DFT results

Compound & Space group & Case & Method & Remark & Result & expt. \\
\hline
ZrGa2 & P6/mmm, hexagonal & shear strain of +1.5% between the [0001] and [11-20] directions & HSE06 & doubtful & mean carrier speed at the Fermi energy 5.590 10⁵ m/s & - \\
Si2Te3S & C2, monoclinic & - & PBEsol & - & average volume per atom 29.8 Å^3/atom & - \\
Ti2As & P4/nmm & - & r2SCAN & - & mass density 5.954 g cm⁻³; mean distance to the closest neighbouring atom 2.600 Å; cell length a 3.645 Å; unit-cell edge length c 7.162 Å; mean radius of the first coordination shell around the titanium site 2.632 Å & - \\
ScTiZr6Cu4 & I4mm, tetragonal & biaxial ε∥ = +2.4%, (001) plane & r2SCAN & - & cell length a 4.591 Å; unit-cell edge length c 21.74 Å; mass density 6.482 g cm⁻³; mean distance to the closest neighbouring atom 2.828 Å; distance from scandium to the closest atom in its first coordination shell 2.728 Å; maximum distance from Sc to its first-shell neighbors 2.728 Å & - \\
AuCuBr6 & R-3 & - & PBEsol+DMFT & - & largest local d moment surviving at long times in the paramagnet 0.002 μ_B; instantaneous d-shell moment (maximum over sites) 0.240 μ_B & - \\
Sc2GeS & R-3m & - & PET-OMat-S (machine-learned potential) & - & elastic stiffness c44 68.14 GPa; Hill-averaged Poisson ratio 0.290; aggregate compressional wave velocity VP 5.576 km s⁻¹; speed of sound (shear waves, polycrystal) 3.031 km s⁻¹; Debye temperature ΘD from the average sound velocity 373.9 K & - \\
Ga3BN2P2 & P-4m2 & - & r2SCAN & - & formation enthalpy -0.38 eV atom⁻¹ & - \\
YCuAl & C2/m & on the lattice of YCuZn & PBEsol & - & intrinsic resistivity at 300 K 31.9 micro-ohm cm & - \\
GaSe (gallium selenide) & P63/mmc, hexagonal & - & r2SCAN+D3(BJ) & - & formation enthalpy -0.33 eV atom⁻¹ & GaSe (P-6m2): formation enthalpy = -159 kJ/mol (298 K) \\
WTi2S5Te & P3m1, trigonal & - & rVV10 & - & average volume per atom 20.3 Å^3/atom & - \\
Cs2AuAs & Cmcm, orthorhombic & - & HSE06 & - & calculated band gap 1.49 eV & - \\
GaAl3SbAs3 & R3m & -1.2% uniaxial strain along [1-100] & PBEsol & without LO-TO splitting & highest phonon wavenumber at q = 0 (without LO–TO splitting) 362 1/cm & - \\
CdZn3O4 & R3m & -2.4% biaxial strain in the (11-20) plane & Hartree-Fock & - & calculated minimum direct band gap 9.977 eV & CdZn3O4 (alloy, P63mc): band gap = 2.46 eV (film, near-band-edge luminescence) \\
LaNiCu2 & R3m, rhombohedral & - & r2SCAN & without LO-TO splitting & highest phonon wavenumber at q = 0 (without LO–TO splitting) 243 1/cm & - \\
NbRuCo2 & P4/mmm, tetragonal & - & BEEF-vdW & - & elastic stiffness c13 170.9 GPa; elastic stiffness c33 343.8 GPa; elastic stiffness c44 164.2 GPa; Hill-averaged Poisson ratio 0.281; aggregate compressional wave velocity VP 6.328 km s⁻¹; speed of sound (shear waves, polycrystal) 3.493 km s⁻¹ & - \\
Ni2CuAuSn8 & I4/mmm, tetragonal & - & r2SCAN & - & average DOS within approximately ±0.4 eV of the Fermi level 0.400 states/eV per atom; maximum zone-centre vibrational frequency of the computational cell 168.4 1/cm; alloy formation enthalpy from the P4/mmm parent compounds NiCuSn4 and NiAuSn4 3.227 meV atom⁻¹ & - \\
Mg2Sc6C & Fm-3m, cubic & - & LAK & doubtful: it includes the strain energy of another functional's geometry & formation enthalpy -0.24 eV atom⁻¹ & - \\
Ti2FeIr2PdAl2 & P-4m2, tetragonal & biaxial ε∥ = +2%, (001) plane & HSE12s & doubtful & elastic strain energy 5.029 meV atom⁻¹; mean in-plane stress σ∥ (positive = tensile) 1.589 GPa & - \\
CdMgZnSSe2 & Cc, monoclinic & under uniaxial strain of -1.5% in the [010] direction & r2SCAN & - & calculated band gap 2.18 eV & - \\
Al3VO4Cl4 & Fmm2, orthorhombic & - & HSE06+D3(BJ) & doubtful & harmonic average of the effective mass of holes over crystal directions 3.014 m0 & - \\
Mo2CoB2 & Immm, orthorhombic & biaxial ε∥ = -0.5%, (001) plane & PBEsol & - & average volume per atom 10.0 Å^3/atom & - \\
CsLiTeCl6 & P312, trigonal & under an applied pressure of 2 GPa & PBEsol & - & lowest zone-centre optic mode frequency (negative when imaginary) 27.82 1/cm; average ε∞ 3.395; polarization-averaged long-wavelength refractive index 1.843; optical birefringence (extraordinary minus ordinary) -0.121 & - \\
TiAgCu4 & F-43m, cubic & - & PET-OMat-S (machine-learned potential) & - & modulus of rigidity (Hill average) 63.31 GPa; modulus of elasticity (Hill average) 163.7 GPa; elastic stiffness c11 205.8 GPa; elastic stiffness c12 94.42 GPa; elastic stiffness c44 68.96 GPa; Hill-averaged Poisson ratio 0.293 & - \\
C2BiO3 & C2/m, monoclinic & - & OFR2 & doubtful: it includes the strain energy of another functional's geometry & formation enthalpy -0.83 eV atom⁻¹ & - \\
GaSiP & R3m, rhombohedral & - & r2SCAN & - & modulus of rigidity (Hill average) 61.21 GPa; modulus of elasticity (Hill average) 149.6 GPa; elastic stiffness c11 177.4 GPa; elastic stiffness c12 52.46 GPa; elastic stiffness c13 35.48 GPa & - \\
SrMnCuP2 & I-4m2, tetragonal & - & PET-OMat-S (machine-learned potential) & not the ground state & lowest zone-centre optic mode frequency (negative when imaginary) 99.78 1/cm & - \\
Rh2CdZn3 & Cmmm & - & PBEsol & - & formation enthalpy -0.28 eV atom⁻¹ & - \\
Cu2SnS3 (dicopper tin trisulfide) & Imm2, orthorhombic & biaxial ε∥ = +2%, (001) plane & rSCAN & - & average DOS within approximately ±0.2 eV of the Fermi level 0.052 states/eV per atom & - \\
LuIn2Te2S2 & Cm & - & HSE06 & - & calculated band gap 0.00 eV & - \\
Zr2Pt2GeSn & R3m, rhombohedral & - & r2SCAN & - & static relative permittivity 19.8 & - \\
Ti2CGe MAX phase & P63/mmc, hexagonal & biaxial ε∥ = +1.5%, (10-10) plane & r2SCAN & - & λep 0.392; 300 K electron mean free path 6.786 nm & - \\
Ti4RhAg & P4/mmm & - & r2SCAN & - & cell length a 3.015 Å; unit-cell edge length c 10.72 Å; mass density 6.854 g cm⁻³; mean distance to the closest neighbouring atom 2.747 Å & - \\